Compound, Space group, Case, Theory, Remark, Result, experimental value
MgSrBaAs2, No. 36, (001) surface, r²SCAN+rVV10, may be polar, surface energy 0.82 J/m2, -
B2 RhMn, -, -, r2SCAN, the magnetic order is undecided, net moment 0.00 μB/atom, -
AgNaS5, No. 13, -, r2SCAN, -, volume 24.2 Å³/atom, -
CoHf2N2, I4/mmm, -, r2SCAN, -, net moment 0.16 μB/atom, -
YCa2Se3, No. 164, temperature: 300, "PET-OMAD, anharmonic (SCPH), on a structure that the potential relaxed and DFT didn't", -, "lowest static frequency in the superlattice at 300 K by SCPH in a learned potential 46 cm⁻¹; static frequency of the softest mode that doubles the cell at 300 K by SCPH in a learned potential 46 cm⁻¹; anharmonicity σ, with zero-point motion, at 300 K by SCPH in a learned potential 0.22; vibrational free energy at 300 K by SCPH in a learned potential -28.6 meV per atom; temperature from which it is stable by SCPH in a learned potential 0.0 K; anharmonicity σ, without zero-point motion, at 300 K by SCPH in a learned potential 0.22", -
In4Pb3O12, No. 2, -, r²SCAN+rVV10, -, density 8.64 g/cm³; energy above competing phases 5 meV/atom; cohesive energy 4.33 eV/atom, -
olivine-type NiLiPO4, -, -, r²SCAN+U, -, largest atomic moment 1.73 μB; magnetisation 0.00 T; lead of parallel spins over the best other order -8 meV per magnetic atom, "ordered moment = 2.2 μB (olivine, for Ni)"
Pt3Ta, No. 59, -, "a learned potential, quasi-harmonic to first order, on a structure that the potential relaxed and DFT didn't", -, mean linear thermal expansion at 300 K by a learned potential 7.5 10⁻⁶/K; mean linear thermal expansion from 300 to 1000 K by a learned potential 7.7 10⁻⁶/K; mean Grüneisen parameter at 300 K by a learned potential 2.47; thermal pressure coefficient at 300 K by a learned potential 6.47 MPa/K; thermal expansion along a at 300 K by a learned potential 8.7 10⁻⁶/K; thermal expansion along b at 300 K by a learned potential 5.5 10⁻⁶/K, -
Ni2Hf3Si3, No. 63, -, "PBEsol+DMFT at 600 K with a fixed double counting, paramagnetic", -, "paramagnet's gap by DMFT 0.0 eV; mass enhancement by DMFT 1.07; electronic heat capacity coefficient γ by DMFT, per formula unit 8.2 mJ/(mol K²); largest instantaneous local moment along one axis by DMFT 1.00 μB; paramagnet's largest lasting local moment along one axis by DMFT 0.03 μB", -
Co3Al2Si, P4/mmm, -, PBEsol, -, net moment 0.19 μB/atom, -
MgRbCl3, No. 194, -, r²SCAN+U, -, net moment 0.00 μB/atom, -
VCa6O8, No. 225, (311) surface, r2SCAN, may be polar, surface energy 1.29 J/m2, -
FePSe, No. 14, -, derived from DFT (r²SCAN), -, band gap of the r2SCAN run from which G0W0 starts 1.20 eV, -
chalcopyrite MgSiP2, -, carriers: electrons, HSE06, -, "electron mass in HSE06, in the lightest direction 0.34 mₑ; electron mass in HSE06, in the heaviest direction 0.40 mₑ; assured density-of-states mass of the electrons in HSE06 0.35 mₑ; complexity factor of the electrons in HSE06 1; assured complexity factor of the electrons in HSE06 1; least vertical distance from the electrons' band to the next, near its edge, in HSE06 1.2 eV", -
Hf6C5O, No. 12, -, r2SCAN, -, bulk modulus 242 GPa, -
Be15Co8Hf6, No. 225, "double counting: fixed, bands: pbesol, kelvin: 600", PBEsol+DMFT at 600 K with a fixed double counting, -, "magnetic ions' share of the states at the poorer edge of the gap by DMFT, taken as 0 if there is no gap or a wide band sets it 0.00 %", -